Simulation summary

hybrid DFT (HSE06) predicts that KBa2O6I (R-3, No. 148) has a V/N of 16.3 Å³/atom.
vdW-DF-C09 gives LaAg3AuSi2 (Amm2, No. 38) (remark: doubtful: the k-mesh, or the interpolation on it, may be too coarse) an electronic DOS in a window of about ±0.2 eV centered on the Fermi energy of 0.314 states/eV per atom.
hybrid DFT (HSE06) predicts that BeAu2SiTeSe3 (P1, No. 1) has a calculated smallest direct gap of 1.807 eV.
DFT (r2SCAN) predicts that Cd2HgS3 (Imm2, No. 44) has a bulk modulus K of 60 GPa.
PET-OMAD-S (machine-learned potential) predicts that rhombohedral Bi (R-3m) (-2% biaxial strain in the (10-10) plane) has a V/N of 33.7 Å³/atom. In experiments on unstrained Bi (R-3m), the volume is 35.07 Å³/atom (78 K, diffraction).
HSE06+D3(BJ) predicts that gallium sesquisulfide (Ga2S3) (R-3m, No. 166) (at 1.5 GPa) has a calculated smallest direct gap of 1.397 eV. As measured, Ga2S3 (Cc) at ambient pressure has a band gap of 3.2 eV.
DFT (r2SCAN) gives Ni11Si5 (Pm-3m, No. 221) an electronic DOS in a window of about ±0.4 eV centered on the Fermi energy of 0.560 states/eV per atom, a stiffness matrix element C11 of 228.3 GPa, a stiffness matrix element C12 of 228.6 GPa and a stiffness matrix element C44 of 131.1 GPa.
hybrid DFT (HSE06) gives Ti3Co3Al2 (R32) (on the lattice of Mo3Co3Al2) an electronic DOS in a window of about ±0.2 eV centered on the Fermi energy of 0.525 states/eV per atom.